Calculated properties

RbH3Cl4 (space group R-3c)
functional: hybrid DFT (HSE06)
calculated minimum direct band gap: 7.07 eV
calculated band gap including spin-orbit coupling: 6.99 eV

C12H12AgN3O3S (space group P-1)
functional: hybrid DFT (HSE06)
calculated minimum direct band gap: 4.15 eV
calculated band gap including spin-orbit coupling: 4.13 eV

IrGa$_{3}$ intermetallic (space group P4$_{2}$/mnm, #136)
functional: hybrid DFT (HSE06)
calculated minimum direct band gap: 0.33 eV
calculated band gap including spin-orbit coupling: 0.00 eV

LiIO3 (space group P42/n)
functional: DFT (r2SCAN)
calculated minimum direct band gap: 4.32 eV
calculated band gap including spin-orbit coupling: 4.23 eV
observed: LiIO3 (P63): band gap 4.0 eV (298 K)

ScPaCl₆ (space group #12)
functional: r²SCAN+rVV10
calculated minimum direct band gap: 0.25 eV
calculated band gap including spin-orbit coupling: 0.29 eV

beta-PbO (space group Pbcm, #57)
functional: GW (G0W0@r²SCAN)
calculated minimum direct band gap: 3.52 eV
quasiparticle renormalization factor Z at the VBM: 0.75
quasi-particle pole strength at the conduction band bottom: 0.81
calculated band gap including spin-orbit coupling: 3.08 eV
calculated spin-orbit-corrected direct band-gap energy: 3.42 eV
observed: band gap 2.8 eV (massicot); PbO (P4/nmm): smallest direct gap 2.84 eV (300 K, optical absorption)

K$_{2}$GeI$_{2}$Cl$_{2}$ (space group I4/mmm, #139)
functional: r²SCAN+rVV10
calculated minimum direct band gap: 1.55 eV
calculated band gap including spin-orbit coupling: 1.49 eV

potassium silver beryllium fluoride KAg$_{2}$Be$_{2}$F$_{7}$ (space group R32, #155)
functional: hybrid DFT (HSE06)
calculated minimum direct band gap: 4.43 eV
calculated band gap including spin-orbit coupling: 4.21 eV
calculated spin-orbit-corrected direct band-gap energy: 4.28 eV

Ba2EuReO6 (space group Fm-3m)
functional: hybrid DFT (HSE06)
calculated minimum direct band gap: 0.44 eV

NdP$_{5}$O$_{14}$ (space group P2$_{1}$/c, #14)
functional: hybrid DFT (HSE06)
remark: 4f levels left out
calculated minimum direct band gap: 7.54 eV

monoclinic SrIrO$_{3}$
functional: hybrid DFT (HSE06)
calculated minimum direct band gap: 0.33 eV

cesium potassium thallium bromide Cs$_{2}$KTlBr$_{6}$ (space group Fm$\bar{3}$m, #225)
functional: hybrid DFT (HSE06)
calculated minimum direct band gap: 2.60 eV
calculated band gap including spin-orbit coupling: 2.50 eV
calculated spin-orbit-corrected direct band-gap energy: 2.50 eV

C$_{4}$H$_{6}$N$_{6}$O$_{3}$ (space group C2/c, #15)
functional: hybrid DFT (HSE06)
calculated minimum direct band gap: 3.46 eV
calculated band gap including spin-orbit coupling: 3.45 eV

rubidium thallium indium fluoride Rb$_{2}$TlInF$_{6}$ (space group R$\bar{3}$, #148)
functional: DFT (r2SCAN)
calculated minimum direct band gap: 5.12 eV
calculated band gap including spin-orbit coupling: 4.56 eV

orthorhombic Sb$_{2}$Se$_{3}$ (space group Pnma, #62)
functional: hybrid DFT (HSE06)
calculated minimum direct band gap: 0.89 eV
calculated band gap including spin-orbit coupling: 0.81 eV
calculated spin-orbit-corrected direct band-gap energy: 0.81 eV
observed: smallest direct gap 1.22 eV, band gap 1.2 eV (300 K)

magnesium platinum oxide MgPtO$_{3}$ (space group R3c, #161)
functional: hybrid DFT (HSE06)
calculated minimum direct band gap: 2.82 eV
calculated band gap including spin-orbit coupling: 2.73 eV
calculated spin-orbit-corrected direct band-gap energy: 2.80 eV

sodium zinc chloride Na$_{6}$ZnCl$_{8}$ (space group Fm$\bar{3}$m, #225)
functional: hybrid DFT (HSE06)
calculated minimum direct band gap: 5.89 eV
calculated band gap including spin-orbit coupling: 5.89 eV

PbIBr2 (space group C2/m)
functional: hybrid DFT (HSE06)
calculated minimum direct band gap: 2.65 eV
calculated band gap including spin-orbit coupling: 2.36 eV
calculated spin-orbit-corrected direct band-gap energy: 2.39 eV

cesium yttrium beryllium bromide CsYBe$_{2}$Br$_{8}$ (space group R$\bar{3}$, #148)
functional: r²SCAN+rVV10
calculated minimum direct band gap: 3.67 eV

La2CoRhO6 (space group C2/m)
functional: hybrid DFT (HSE06)
calculated minimum direct band gap: 1.08 eV

Sr2ZnO2Br2 (space group I4/mmm)
functional: r²SCAN+rVV10
calculated minimum direct band gap: 3.84 eV

Rb2Ra2O3 (space group C2/m)
functional: hybrid DFT (HSE06)
calculated minimum direct band gap: 2.28 eV
calculated band gap including spin-orbit coupling: 1.55 eV
calculated spin-orbit-corrected direct band-gap energy: 2.20 eV

C7H8O3S (space group P212121)
functional: hybrid DFT (HSE06)
calculated minimum direct band gap: 4.52 eV
calculated band gap including spin-orbit coupling: 4.52 eV

K$_{3}$Mn(CO$_{3}$)(PO$_{4}$) (space group P2$_{1}$/m, #11)
functional: r²SCAN+U
calculated minimum direct band gap: 4.08 eV